Simulation summary

[HSE06] Pd10MgZn (space group C2/m): volume = 14.9 Å³/atom
[PET-MAD-S 1.6 (machine-learned potential)] wurtzite Si₀.₅Ge₀.₅ (space group P6₃mc, no. 186), 1 GPa: volume = 21.2 Å³/atom
[rVV10] SrOBr (space group C2/m, no. 12): volume = 24.7 Å³/atom
[MACE-MPA-0 (machine-learned potential)] two-layer pseudowollastonite (calcium metasilicate) (space group C2/c, no. 15), (001) biaxial strain, ε = -1%: volume = 13.6 Å³/atom [lab value: unstrained CaSiO3 (C2/c): volume 13.27 Å³/atom (diffraction)]
[MS1] K2HgSiS4 (space group I-42m): volume = 28.7 Å³/atom
[MS-PBEl] Li₃Ba (space group Pmmm, no. 47): volume = 32.2 Å³/atom
[rVV10] As₄Se₃SBr₄ (space group Cm, no. 8): volume = 26.9 Å³/atom
[GGA-PBEsol] ordered BeS₀.₅Se₀.₅ (space group I4̄2d, no. 122), 15 GPa: volume = 13.6 Å³/atom
[PET-OMat-S (machine-learned potential)] AlZn₂Au₃ (space group Cmmm, no. 65), 7.5 GPa: volume = 15.4 Å³/atom
[LDA] RhAgW₂ (space group Pmm2, no. 25): volume = 14.8 Å³/atom
[LDA+U] zinc peroxide (space group Pa3̄, no. 205): volume = 8.4 Å³/atom
[AM05] NbNi (space group P2₁/m, no. 11): volume = 13.8 Å³/atom